Relaxed structures from a DFT study of Br on F's site in AlF3 (R-3c)

They can include metastable forms and reference structures, such as a clean host or a free molecule. Learned potentials proposed many of the starting structures, and made any amorphous part.

A periodic cell (Al38BrF113, charge +1, atomic moments summing to 0.8 μB), relaxed in r2SCAN:
152
Lattice="0 0 -12.4844 7.326 9.8692 4.1615 12.21 -1.4099 -4.1615" pbc="T T T"
F 12.696 -0.033 -15.558
Al 12.197 1.49 -14.565
F 6.296 0.342 -13.526
F 11.195 0.412 -13.543
F 8.741 1.054 -13.521
F 11.756 2.878 -13.538
F 13.64 1.253 -13.42
Al 4.878 -0.011 -12.486
Al 9.77 0.007 -12.492
Al 12.221 4.253 -12.47
F 10.874 -1.033 -11.485
F 10.212 1.397 -11.453
F 8.341 3.124 -11.476
F 15.695 7.41 -11.452
F 8.368 -0.36 -11.436
F 5.25 1.389 -11.416
F 13.251 3.178 -11.438
F 5.893 3.87 -11.439
F 10.794 3.881 -11.431
F 15.669 3.978 -11.396
F 12.673 5.651 -11.446
F 18.201 8.077 -11.405
Al 4.866 2.828 -10.403
Al 9.766 2.786 -10.427
Al 12.219 7.043 -10.401
Al 17.098 7.029 -10.406
Al 12.212 -1.369 -10.339
Al 14.659 2.931 -10.327
Br 1.207 -0.001 -9.365
F 6.891 0 -9.366
F 8.744 1.721 -9.389
F 3.787 1.771 -9.357
F 13.641 1.797 -9.355
F 6.279 2.463 -9.355
F 11.185 2.473 -9.355
F 9.291 4.17 -9.4
F 11.198 5.901 -9.44
F 6.303 5.971 -9.378
F 16.068 5.996 -9.359
F 8.757 6.663 -9.373
F 16.738 8.454 -9.366
F 11.745 0.002 -9.298
F 4.435 4.227 -9.346
F 14.178 4.293 -9.324
F 13.631 6.74 -9.33
F 11.763 8.436 -9.344
Al 9.773 5.532 -8.398
Al 7.324 1.402 -8.33
Al 12.21 1.433 -8.304
Al 4.878 5.649 -8.323
Al 14.646 5.676 -8.288
Al 2.486 1.668 -8.143
F 8.41 8.605 -7.515
F 10.348 6.894 -7.38
F 8.339 0.338 -7.291
F 3.424 0.402 -7.299
F 13.235 0.352 -7.295
F 5.888 1.07 -7.284
F 7.752 2.812 -7.302
F 12.658 2.827 -7.269
F 10.782 4.487 -7.33
F 5.894 4.569 -7.297
F 15.672 4.586 -7.281
F 8.359 5.281 -7.291
F 13.211 5.327 -7.254
F 5.329 7.055 -7.293
F 15.084 7.063 -7.258
F 13.223 8.805 -7.284
F 10.753 9.469 -7.262
F 10.79 1.087 -7.246
F 3.023 2.978 -7.183
F 1.081 1.265 -7.049
Al 9.814 8.203 -6.42
Al 7.323 4.208 -6.261
Al 4.877 0.017 -6.237
Al 9.763 0.004 -6.242
Al 12.203 4.23 -6.242
Al 14.651 8.467 -6.229
F 8.758 7.205 -5.307
F 6.299 -0.342 -5.203
F 11.188 -0.333 -5.164
F 4.438 1.441 -5.219
F 9.335 1.41 -5.2
F 14.231 1.416 -5.202
F 6.303 3.142 -5.226
F 11.193 3.167 -5.2
F 8.747 3.887 -5.204
F 13.633 3.903 -5.195
F 6.867 5.583 -5.191
F 11.757 5.645 -5.212
F 16.665 5.643 -5.203
F 13.603 7.408 -5.208
F 18.513 7.384 -5.238
F 6.313 8.041 -5.189
F 11.113 8.101 -5.205
F 16.075 8.124 -5.185
F 3.871 3.976 -5.122
Al 4.889 2.839 -4.157
Al 9.758 2.822 -4.168
Al 14.655 2.836 -4.174
Al 7.317 6.967 -4.163
Al 12.192 7.044 -4.157
Al 17.091 7.048 -4.158
F 7.814 8.492 -3.17
F 2.865 0 -3.119
F 7.745 0.001 -3.123
F 5.893 1.746 -3.135
F 10.794 1.743 -3.149
F 3.468 2.485 -3.111
F 8.342 2.474 -3.113
F 13.221 2.486 -3.131
F 5.331 4.236 -3.106
F 10.19 4.223 -3.113
F 15.068 4.238 -3.126
F 8.342 5.973 -3.111
F 13.217 5.997 -3.123
F 5.916 6.719 -3.09
F 10.766 6.702 -3.119
F 15.667 6.714 -3.114
F 12.576 8.483 -3.145
F 17.53 8.46 -3.119
Al 2.449 1.422 -2.092
Al 7.316 1.407 -2.087
Al 4.886 5.641 -2.069
Al 9.777 5.627 -2.061
Al 14.652 5.647 -2.081
F 1.416 0.357 -1.064
F 11.177 8.822 -1.059
F 3.85 1.052 -1.019
F 6.891 2.813 -1.049
F 3.873 4.57 -1.044
F 8.758 4.559 -1.041
F 13.641 4.573 -1.048
F 6.313 5.296 -1.027
F 11.203 5.324 -1.017
F 16.082 5.302 -1.043
F 9.345 7.048 -1.039
F 14.23 7.053 -1.036
F 16.079 8.804 -1.045
F 8.742 9.513 -1.015
Al 7.323 4.211 -0.006
Al 9.776 8.448 0.012
Al 14.651 8.463 -0.002
F 3.438 3.171 1.044
F 7.752 5.61 1.038
F 5.907 7.373 1.005
F 10.801 7.39 1.031
F 8.353 8.096 1.051
F 13.234 8.123 1.056
Al 7.324 7.019 2.061
F 6.862 8.453 3.055
Al 7.326 9.826 4.096

A periodic cell (Al16BrF47, charge +1, net moment 1 μB), relaxed in HSE06 with forces of up to 0.13 eV/Å left:
64
Lattice="-4.884 -8.4593 0 -9.768 0 0 -4.884 -2.8198 -8.323" pbc="T T T"
Al -9.767 -2.821 -8.309
F -13.554 -4.07 -7.514
F -11.163 -8.185 -7.364
F -11.618 -5.773 -7.367
F -14.258 -9.885 -7.258
F -16.057 -8.11 -7.302
F -13.599 -7.4 -7.252
F -8.739 -7.408 -7.287
F -6.909 -5.65 -7.287
F -8.72 -3.86 -7.289
F -9.259 -9.924 -7.208
F -11.205 -3.202 -7.231
F -6.213 -3.22 -7.245
Al -12.159 -4.466 -6.407
Al -9.776 -8.397 -6.252
Al -14.658 -8.468 -6.244
Al -7.317 -4.246 -6.243
F -13.23 -5.465 -5.312
F -15.76 -9.53 -5.225
F -10.794 -9.442 -5.22
F -13.265 -8.831 -5.18
F -15.115 -7.107 -5.159
F -10.236 -6.993 -5.246
F -8.382 -5.272 -5.227
F -5.91 -4.658 -5.185
F -10.874 -4.569 -5.181
F -7.668 -2.821 -5.203
Br -3.719 -2.82 -5.199
F -8.345 -8.635 -5.094
Al -12.201 -9.856 -4.163
Al -14.659 -5.702 -4.152
Al -9.774 -5.635 -4.161
Al -7.276 -9.635 -3.998
F -8.715 -6.703 -3.154
F -4.376 -4.178 -3.196
F -11.206 -2.441 -3.175
F -6.212 -2.422 -3.161
F -11.796 -8.453 -3.119
F -13.624 -6.694 -3.118
F -11.174 -5.993 -3.104
F -9.372 -4.218 -3.148
F -8.721 -1.783 -3.118
F -6.732 -8.33 -3.036
F -6.278 -5.918 -3.04
F -3.787 -1.572 -2.892
Al -12.194 -7.046 -2.075
Al -9.766 -2.822 -2.097
Al -7.326 -6.989 -2.028
Al -4.876 -2.793 -2.033
F -13.242 -8.095 -1.062
F -10.793 -3.866 -1.07
F -5.918 -3.947 -1.145
F -10.229 -1.382 -1.121
F -8.348 -8.1 -1.046
F -10.796 -7.417 -1.011
F -12.617 -5.641 -1.04
F -7.85 -5.64 -1.042
F -8.348 -3.181 -1.037
F -3.474 -3.186 -1.019
F -5.347 -1.441 -0.962
F -5.918 -7.333 -0.936
Al -7.326 -4.293 -0.054
Al -12.193 -4.235 -0.008
Al -9.76 -0.029 -0.049

A periodic cell (Al16BrF47), relaxed in HSE06 with forces of up to 0.12 eV/Å left:
64
Lattice="-4.884 -8.4593 0 -9.768 0 0 -4.884 -2.8198 -8.323" pbc="T T T"
Al -9.765 -2.837 -8.307
F -13.576 -4.093 -7.542
F -9.332 -9.81 -7.362
F -14.262 -9.887 -7.258
F -16.066 -8.112 -7.293
F -11.185 -8.148 -7.325
F -13.625 -7.414 -7.274
F -8.743 -7.367 -7.296
F -11.67 -5.741 -7.341
F -6.887 -5.647 -7.282
F -8.697 -3.863 -7.286
F -11.182 -3.225 -7.265
F -6.216 -3.204 -7.248
Al -12.198 -4.416 -6.359
Al -9.746 -8.417 -6.26
Al -14.659 -8.468 -6.231
Al -7.291 -4.244 -6.237
F -13.213 -5.544 -5.3
F -15.715 -9.515 -5.202
F -10.777 -9.453 -5.224
F -13.238 -8.829 -5.191
F -15.11 -7.101 -5.16
F -10.228 -7.001 -5.246
F -8.354 -5.273 -5.214
F -10.829 -4.587 -5.204
F -5.894 -4.649 -5.181
Br -13.359 -2.817 -5.201
F -7.666 -2.821 -5.203
F -8.33 -8.559 -5.105
Al -12.175 -9.859 -4.169
Al -9.776 -5.635 -4.175
Al -14.629 -5.685 -4.146
Al -7.315 -9.686 -4.045
F -6.216 -2.439 -3.158
F -11.774 -8.457 -3.123
F -6.785 -8.362 -3.063
F -13.628 -6.736 -3.108
F -8.741 -6.691 -3.133
F -11.183 -5.992 -3.113
F -6.3 -5.955 -3.08
F -9.376 -4.218 -3.147
F -11.181 -2.418 -3.141
F -8.698 -1.781 -3.122
F -4.45 -4.293 -3.043
F -3.808 -1.55 -2.864
Al -12.188 -7.052 -2.079
Al -9.765 -2.807 -2.098
Al -4.855 -2.811 -2.054
Al -7.326 -7.009 -2.049
F -13.215 -8.108 -1.065
F -10.778 -3.865 -1.056
F -5.918 -3.913 -1.095
F -8.347 -3.191 -1.051
F -10.212 -1.371 -1.117
F -8.348 -8.091 -1.032
F -10.78 -7.418 -1.025
F -5.918 -7.369 -0.987
F -12.595 -5.641 -1.041
F -7.806 -5.641 -1.042
F -3.448 -3.175 -1.016
F -5.331 -1.451 -0.966
Al -7.326 -4.274 -0.033
Al -12.188 -4.231 -0.004
Al -9.738 -0.012 -0.028

A periodic cell (Al16BrF47, charge +4), relaxed in HSE06 with forces of up to 0.15 eV/Å left:
64
Lattice="-4.884 -8.4593 0 -9.768 0 0 -4.884 -2.8198 -8.323" pbc="T T T"
F -16.006 -8.146 -7.389
F -11.018 -8.104 -7.4
F -11.566 -5.669 -7.447
F -6.919 -5.639 -7.406
F -13.471 -4.007 -7.384
F -14.211 -9.92 -7.336
F -13.514 -7.388 -7.261
F -8.635 -7.424 -7.308
F -8.799 -3.832 -7.325
F -6.211 -3.253 -7.285
F -9.218 -10.1 -6.802
Al -14.638 -8.492 -6.353
Al -12.262 -4.672 -6.263
Al -7.376 -4.308 -6.314
Al -9.684 -8.238 -6.244
F -12.668 -3.026 -5.369
F -15.724 -9.616 -5.329
F -10.866 -9.464 -5.331
F -13.306 -5.562 -5.269
F -8.419 -5.328 -5.314
F -5.972 -4.81 -5.254
F -10.848 -4.583 -5.28
F -13.282 -8.822 -5.24
F -15.192 -7.224 -5.212
F -10.247 -7.018 -5.171
F -7.628 -2.851 -5.211
F -8.29 -8.689 -5.064
Br -4.659 -2.551 -5.072
Al -12.357 -9.829 -4.177
Al -14.735 -5.877 -4.236
Al -9.717 -5.647 -4.127
Al -7.086 -9.57 -3.986
F -4.349 -3.855 -3.585
F -6.07 -2.333 -3.343
F -11.831 -8.465 -3.154
F -8.595 -6.692 -3.161
F -9.286 -4.218 -3.21
F -11.149 -2.463 -3.226
F -6.513 -8.247 -3.08
F -13.639 -6.659 -3.109
F -11.13 -6.005 -3.095
F -8.738 -1.778 -3.091
F -6.192 -5.784 -3.004
F -3.631 -1.543 -2.917
Al -12.184 -7.055 -2.082
Al -7.168 -6.928 -2.058
Al -9.743 -2.9 -2.12
Al -4.784 -2.684 -1.998
F -5.876 -3.852 -1.262
F -8.107 -8.152 -1.153
F -12.621 -5.681 -1.053
F -10.74 -3.964 -1.143
F -8.311 -3.183 -1.061
F -3.415 -3.245 -1.124
F -10.231 -1.486 -1.116
F -13.19 -8.12 -0.985
F -10.761 -7.459 -0.999
F -7.758 -5.662 -1.014
F -5.306 -1.352 -0.982
F -5.78 -7.308 -0.897
Al -9.498 -8.366 -0.196
Al -12.123 -4.269 -0.083
Al -7.26 -4.261 -0.101
Al -9.757 -0.16 -0.129

A periodic cell (Al16BrF47, charge +5, net moment 1 μB), relaxed in HSE06 with forces of up to 0.27 eV/Å left:
64
Lattice="-4.884 -8.4593 0 -9.768 0 0 -4.884 -2.8198 -8.323" pbc="T T T"
F -11.505 -5.692 -7.593
F -14.011 -9.697 -7.454
F -16.114 -8.139 -7.466
F -8.778 -7.364 -7.415
F -13.309 -3.872 -7.388
F -9.354 -9.905 -7.271
F -13.678 -7.238 -7.336
F -6.932 -5.598 -7.333
F -8.694 -3.594 -7.331
F -11.289 -8.252 -7.159
F -6.093 -3.241 -7.214
Al -14.69 -8.397 -6.463
Al -9.659 -8.427 -6.353
Al -7.342 -4.168 -6.366
Al -12.192 -4.519 -6.258
F -15.462 -9.717 -5.535
F -10.679 -4.643 -5.465
F -8.203 -8.934 -5.342
F -13.255 -8.622 -5.316
F -15.292 -7.152 -5.345
F -10.059 -7.095 -5.275
F -13.226 -5.539 -5.318
F -8.252 -5.184 -5.27
F -12.47 -2.957 -5.269
F -5.717 -4.563 -5.111
F -7.46 -2.746 -5.102
F -10.632 -9.572 -4.962
Al -16.746 -9.838 -4.406
Al -14.632 -6.004 -4.271
Al -12.417 -9.626 -4.222
Al -9.666 -5.66 -4.231
Br -4.909 -2.855 -4.243
F -6.684 -8.448 -3.386
F -8.603 -6.732 -3.28
F -11.163 -5.984 -3.293
F -4.182 -4.121 -3.32
F -3.904 -1.77 -3.338
F -13.591 -6.801 -3.183
F -9.37 -4.223 -3.228
F -11.154 -2.416 -3.2
F -8.724 -1.752 -3.152
F -11.756 -8.455 -3.113
F -6.18 -5.944 -3.13
F -6.099 -2.401 -2.495
Al -7.196 -7.151 -2.26
Al -12.112 -6.942 -2.114
Al -9.716 -2.865 -2.118
F -8.237 -8.395 -1.416
F -12.666 -5.459 -1.252
F -8.226 -3.384 -1.159
F -5.859 -7.501 -1.118
F -10.614 -7.169 -1.117
F -7.84 -5.958 -1.07
F -10.853 -3.788 -1.132
F -13.067 -7.978 -1.014
F -5.901 -4.356 -0.993
F -9.97 -1.457 -1.039
F -3.766 -2.913 -0.893
Al -5.47 -2.7 -0.814
F -5.675 -1.013 -0.467
Al -9.444 -8.141 -0.24
Al -14.516 -8.462 -0.092
Al -7.428 -4.6 -0.078
Al -2.46 -4.158 -0.101

A periodic cell (Al16BrF47, charge +5, net moment 1 μB), relaxed in DD-RSH-CAM with forces of up to 0.13 eV/Å left:
64
Lattice="-4.884 -8.4593 0 -9.768 0 0 -4.884 -2.8198 -8.323" pbc="T T T"
Al -12.3 -7.268 -8.307
F -14.168 -9.72 -7.484
F -8.735 -7.389 -7.516
F -11.844 -5.68 -7.464
F -16.103 -8.103 -7.409
F -9.51 -9.85 -7.319
F -13.716 -7.314 -7.337
F -7.016 -5.631 -7.328
F -13.271 -3.652 -7.304
F -8.562 -3.527 -7.335
F -6.025 -3.338 -7.173
F -11.234 -8.086 -7.071
Al -14.691 -8.419 -6.447
Al -9.609 -8.363 -6.415
Al -7.296 -4.22 -6.34
Al -12.248 -4.511 -6.228
F -15.461 -9.666 -5.471
F -8.203 -9.04 -5.447
F -13.246 -8.707 -5.378
F -10.785 -4.789 -5.413
F -15.214 -7.203 -5.289
F -13.378 -5.416 -5.332
F -8.344 -5.073 -5.272
F -9.832 -7.125 -5.23
F -12.387 -2.962 -5.171
F -5.873 -4.656 -5.105
F -7.391 -2.719 -5.113
F -10.594 -9.576 -4.914
Al -16.742 -9.808 -4.39
Br -4.921 -2.771 -4.425
Al -14.677 -5.975 -4.273
Al -12.485 -9.663 -4.24
Al -9.674 -5.644 -4.216
F -4.274 -4.005 -3.46
F -3.974 -1.771 -3.485
F -6.897 -8.379 -3.421
F -11.068 -6.161 -3.256
F -9.555 -4.178 -3.256
F -13.526 -6.668 -3.232
F -8.541 -6.502 -3.176
F -8.733 -1.835 -3.177
F -11.879 -8.514 -3.133
F -11.157 -2.26 -3.107
F -6.102 -5.99 -3.046
F -6.011 -2.451 -2.643
Al -7.21 -7.088 -2.193
Al -12.132 -6.993 -2.13
Al -9.717 -2.863 -2.098
F -8.322 -8.282 -1.428
F -12.504 -5.506 -1.244
F -8.261 -3.464 -1.212
F -13.187 -7.913 -1.064
F -5.928 -7.669 -1.13
F -10.739 -7.43 -1.073
F -10.811 -3.749 -1.085
F -3.557 -3.036 -1.085
Al -5.192 -2.745 -1.142
F -9.832 -1.494 -0.98
F -7.644 -5.908 -0.921
F -5.885 -4.21 -0.861
F -5.476 -1.259 -0.432
Al -9.463 -8.207 -0.2
Al -14.529 -8.469 -0.074
Al -12.151 -4.199 -0.109

A periodic cell (Al16BrF47, charge +4), relaxed in DD-RSH-CAM with forces of up to 0.19 eV/Å left:
64
Lattice="-4.884 -8.4593 0 -9.768 0 0 -4.884 -2.8198 -8.323" pbc="T T T"
F -14.718 -9.827 -7.546
F -10.968 -8.082 -7.455
F -8.524 -7.951 -7.457
F -6.008 -3.676 -7.45
F -11.691 -5.791 -7.41
F -7.638 -5.676 -7.372
F -13.117 -3.713 -7.351
F -15.874 -7.661 -7.159
F -13.398 -7.652 -7.171
F -8.495 -3.324 -7.201
F -9.612 -10.151 -6.89
Al -7.312 -4.345 -6.372
Al -14.649 -8.588 -6.304
Al -12.214 -4.682 -6.304
Al -9.719 -8.322 -6.25
F -9.78 -6.766 -5.511
F -15.888 -9.542 -5.387
F -13.362 -9.457 -5.408
F -6.024 -5.233 -5.436
F -13.367 -5.387 -5.313
F -10.893 -4.546 -5.289
F -6.735 -2.893 -5.176
Br -4.8 -2.848 -5.159
F -10.965 -8.965 -5.094
F -8.467 -8.912 -5.057
F -8.429 -4.737 -5.099
F -12.787 -2.885 -5.03
F -14.683 -7.48 -4.926
Al -14.678 -5.949 -4.239
Al -9.692 -5.589 -4.182
Al -12.242 -9.737 -4.098
Al -7.216 -9.69 -4.033
F -4.811 -3.858 -3.737
F -11.066 -6.372 -3.41
F -8.53 -6.561 -3.277
F -8.495 -2.287 -3.275
F -6.744 -8.292 -3.197
F -11.016 -2.275 -3.19
F -12.514 -8.366 -3.124
F -6.145 -5.926 -3.061
F -13.51 -6.151 -2.982
F -6.087 -1.91 -2.95
F -9.728 -4.373 -2.944
F -3.663 -1.773 -2.894
Al -12.134 -6.973 -2.122
Al -7.214 -6.972 -2.148
Al -9.712 -2.844 -2.084
Al -4.883 -2.638 -1.867
F -8.247 -8.103 -1.285
F -10.78 -7.84 -1.3
F -6.042 -3.786 -1.272
F -9.646 -1.248 -1.297
F -3.619 -3.615 -1.237
F -7.7 -5.726 -1.062
F -11.851 -5.595 -1.124
F -5.925 -7.457 -0.972
F -8.45 -3.374 -0.952
F -10.92 -3.339 -0.907
F -13.224 -7.604 -0.842
F -5.041 -1.516 -0.564
Al -9.504 -8.334 -0.211
Al -14.549 -8.458 -0.132
Al -7.296 -4.369 -0.084
Al -12.152 -4.257 -0.056

A periodic cell (Al16BrF47, charge +3, net moment 1 μB), relaxed in DD-RSH-CAM with forces of up to 0.11 eV/Å left:
64
Lattice="-4.884 -8.4593 0 -9.768 0 0 -4.884 -2.8198 -8.323" pbc="T T T"
Al -14.626 -11.223 -8.321
F -11.016 -8.136 -7.396
F -11.606 -5.791 -7.4
F -13.461 -3.886 -7.373
F -14.309 -9.843 -7.323
F -15.939 -7.972 -7.327
F -8.623 -7.656 -7.255
F -7.144 -5.658 -7.32
F -8.654 -3.698 -7.3
F -6.135 -3.396 -7.277
F -13.451 -7.488 -7.189
F -11.116 -3.254 -7.179
F -9.358 -10.176 -6.756
Al -12.044 -4.505 -6.441
Al -14.63 -8.492 -6.292
Al -7.37 -4.259 -6.27
Al -9.783 -8.298 -6.164
F -13.299 -5.24 -5.392
F -15.848 -9.499 -5.298
F -10.105 -6.897 -5.257
F -5.995 -4.872 -5.26
F -13.364 -8.998 -5.177
F -8.48 -5.099 -5.225
F -7.435 -2.819 -5.201
Br -4.461 -2.819 -5.201
F -10.879 -9.225 -5.142
F -14.987 -7.198 -5.145
F -10.963 -4.597 -5.104
F -8.416 -8.856 -5.009
Al -14.667 -5.797 -4.236
Al -12.254 -9.838 -4.132
Al -9.747 -5.604 -4.11
Al -7.161 -9.592 -3.96
F -4.476 -3.922 -3.644
F -8.568 -6.61 -3.213
F -11.115 -2.384 -3.225
F -12.028 -8.439 -3.082
F -13.508 -6.442 -3.146
F -11.056 -6.124 -3.075
F -9.423 -4.255 -3.078
F -6.134 -2.241 -3.126
F -8.653 -1.94 -3.102
F -6.722 -8.306 -3.002
F -6.134 -5.961 -3.007
F -3.692 -1.752 -3.028
Al -12.186 -7.024 -2.059
Al -9.742 -2.875 -2.081
Al -7.292 -6.965 -2.024
Al -4.898 -2.701 -1.967
F -5.969 -3.864 -1.23
F -10.106 -1.414 -1.161
F -8.4 -8.022 -1.118
F -10.873 -3.752 -1.079
F -3.569 -3.354 -1.094
F -13.336 -7.924 -0.984
F -10.872 -7.526 -1.001
F -12.487 -5.639 -1.039
F -7.737 -5.639 -1.039
F -8.401 -3.256 -0.96
F -5.222 -1.405 -0.919
F -5.969 -7.413 -0.849
Al -7.291 -4.312 -0.056
Al -9.783 -0.119 -0.114
Al -12.186 -4.254 -0.019

A periodic cell (Al16BrF47, charge +2), relaxed in DD-RSH-CAM with forces of up to 0.15 eV/Å left:
64
Lattice="-4.884 -8.4593 0 -9.768 0 0 -4.884 -2.8198 -8.323" pbc="T T T"
Al -14.646 -11.246 -8.302
F -13.451 -3.992 -7.555
F -10.987 -8.128 -7.418
F -11.633 -5.784 -7.388
F -14.348 -9.864 -7.29
F -15.929 -7.961 -7.336
F -7.106 -5.648 -7.314
F -8.632 -3.698 -7.305
F -6.116 -3.376 -7.262
F -8.612 -7.63 -7.248
F -13.447 -7.533 -7.188
F -11.142 -3.272 -7.163
F -9.209 -10.15 -6.79
Al -12.149 -4.495 -6.431
Al -14.654 -8.498 -6.261
Al -7.336 -4.247 -6.257
Al -9.764 -8.323 -6.159
F -13.314 -5.412 -5.437
F -15.911 -9.48 -5.3
F -10.14 -6.894 -5.278
F -8.506 -5.09 -5.255
F -10.909 -9.23 -5.196
F -6.024 -4.865 -5.207
F -7.452 -2.819 -5.202
Br -4.197 -2.807 -5.197
F -13.393 -9.011 -5.147
F -15.018 -7.199 -5.125
F -11.023 -4.612 -5.104
F -8.432 -8.676 -4.957
Al -14.648 -5.77 -4.238
Al -12.221 -9.85 -4.145
Al -9.77 -5.6 -4.142
Al -7.265 -9.6 -3.969
F -4.336 -3.949 -3.596
F -8.568 -6.567 -3.212
F -11.139 -2.367 -3.245
F -11.994 -8.447 -3.09
F -13.5 -6.468 -3.15
F -11.049 -6.132 -3.067
F -9.46 -4.236 -3.113
F -6.118 -2.257 -3.142
F -8.631 -1.942 -3.096
F -6.746 -8.313 -3.013
F -6.109 -5.969 -2.986
F -3.679 -1.645 -2.846
Al -12.187 -7.032 -2.065
Al -9.762 -2.856 -2.104
Al -7.287 -6.973 -2.028
Al -4.877 -2.697 -1.99
F -5.975 -3.847 -1.236
F -10.136 -1.398 -1.191
F -8.426 -7.992 -1.102
F -10.89 -3.741 -1.098
F -3.582 -3.36 -1.054
F -13.348 -7.921 -1.022
F -10.888 -7.54 -0.986
F -12.478 -5.64 -1.037
F -7.716 -5.64 -1.038
F -8.429 -3.288 -0.976
F -5.247 -1.427 -0.894
F -5.973 -7.431 -0.845
Al -7.285 -4.305 -0.051
Al -9.764 -0.13 -0.1
Al -12.187 -4.245 -0.015

A periodic cell (Al16BrF47, charge +1, net moment 1 μB), relaxed in DD-RSH-CAM with forces of up to 0.19 eV/Å left:
64
Lattice="-4.884 -8.4593 0 -9.768 0 0 -4.884 -2.8198 -8.323" pbc="T T T"
Al -9.768 -2.826 -8.307
F -13.484 -3.979 -7.544
F -11.094 -8.106 -7.389
F -11.705 -5.783 -7.377
F -14.385 -9.875 -7.277
F -15.983 -7.983 -7.295
F -8.664 -7.528 -7.284
F -7.043 -5.645 -7.281
F -8.641 -3.732 -7.291
F -9.364 -9.931 -7.197
F -13.528 -7.505 -7.225
F -11.145 -3.298 -7.214
F -6.135 -3.332 -7.244
Al -12.17 -4.482 -6.421
Al -9.771 -8.393 -6.254
Al -14.66 -8.476 -6.236
Al -7.309 -4.24 -6.243
F -10.127 -6.965 -5.28
F -13.29 -5.401 -5.344
F -15.837 -9.451 -5.239
F -10.841 -9.339 -5.218
F -13.331 -8.963 -5.179
F -8.447 -5.139 -5.227
F -5.958 -4.762 -5.187
F -10.954 -4.65 -5.165
F -7.517 -2.821 -5.203
Br -3.689 -2.822 -5.199
F -8.407 -8.698 -5.06
F -15.009 -7.135 -5.126
Al -12.193 -9.862 -4.162
Al -14.655 -5.708 -4.15
Al -9.776 -5.625 -4.169
Al -7.286 -9.619 -3.984
F -8.643 -6.597 -3.181
F -4.48 -4.171 -3.208
F -11.145 -2.344 -3.192
F -6.136 -2.311 -3.161
F -11.927 -8.458 -3.123
F -13.547 -6.573 -3.121
F -11.098 -6.118 -3.11
F -9.5 -4.228 -3.127
F -8.641 -1.911 -3.114
F -6.821 -8.32 -3.027
F -6.211 -5.997 -3.018
F -3.717 -1.663 -2.862
Al -12.189 -7.049 -2.078
Al -9.768 -2.816 -2.098
Al -7.329 -6.982 -2.03
Al -4.876 -2.801 -2.026
F -5.995 -3.863 -1.168
F -10.118 -1.359 -1.151
F -13.315 -7.971 -1.071
F -8.429 -8.009 -1.074
F -10.866 -3.734 -1.067
F -10.866 -7.547 -1.016
F -12.462 -5.64 -1.042
F -7.765 -5.64 -1.042
F -8.429 -3.272 -1.008
F -3.548 -3.311 -1.012
F -5.996 -7.418 -0.913
F -5.235 -1.463 -0.932
Al -7.329 -4.3 -0.053
Al -9.76 -0.021 -0.057
Al -12.189 -4.233 -0.004

A periodic cell (Al16BrF47), relaxed in DD-RSH-CAM:
64
Lattice="-4.884 -8.4593 0 -9.768 0 0 -4.884 -2.8198 -8.323" pbc="T T T"
Al -9.766 -2.837 -8.306
F -13.51 -4.01 -7.574
F -11.758 -5.75 -7.354
F -14.384 -9.881 -7.269
F -9.436 -9.84 -7.332
F -11.111 -8.064 -7.343
F -15.989 -7.992 -7.292
F -8.667 -7.494 -7.287
F -7.02 -5.643 -7.279
F -8.628 -3.741 -7.287
F -11.119 -3.325 -7.252
F -6.152 -3.315 -7.255
F -13.549 -7.517 -7.248
Al -12.204 -4.429 -6.376
Al -9.743 -8.422 -6.253
Al -14.659 -8.474 -6.225
Al -7.286 -4.237 -6.239
F -10.123 -6.979 -5.272
F -13.274 -5.49 -5.343
F -15.785 -9.424 -5.21
F -10.826 -9.357 -5.216
F -13.301 -8.951 -5.186
F -8.417 -5.151 -5.219
F -10.9 -4.678 -5.195
F -5.942 -4.745 -5.189
Br -13.322 -2.823 -5.201
F -7.531 -2.821 -5.203
F -8.39 -8.611 -5.061
F -15.007 -7.123 -5.134
Al -12.17 -9.865 -4.166
Al -14.627 -5.68 -4.152
Al -9.775 -5.629 -4.181
Al -7.321 -9.674 -4.03
F -8.665 -6.586 -3.158
F -11.119 -2.319 -3.154
F -6.152 -2.329 -3.151
F -11.904 -8.461 -3.126
F -6.874 -8.354 -3.051
F -13.551 -6.609 -3.119
F -11.106 -6.111 -3.114
F -6.227 -6.04 -3.063
F -4.552 -4.264 -3.073
F -9.5 -4.223 -3.135
F -8.628 -1.903 -3.119
F -3.743 -1.633 -2.831
Al -12.187 -7.052 -2.081
Al -9.766 -2.806 -2.099
Al -7.323 -7.001 -2.049
Al -4.857 -2.812 -2.049
F -13.292 -7.99 -1.078
F -8.425 -7.996 -1.057
F -5.987 -3.824 -1.116
F -10.851 -3.744 -1.057
F -10.105 -1.359 -1.141
F -10.851 -7.537 -1.025
F -5.988 -7.458 -0.966
F -12.46 -5.64 -1.042
F -7.705 -5.641 -1.042
F -8.425 -3.286 -1.024
F -3.524 -3.291 -1.004
F -5.221 -1.463 -0.943
Al -7.323 -4.281 -0.034
Al -12.187 -4.231 -0.002
Al -9.741 -0.011 -0.034
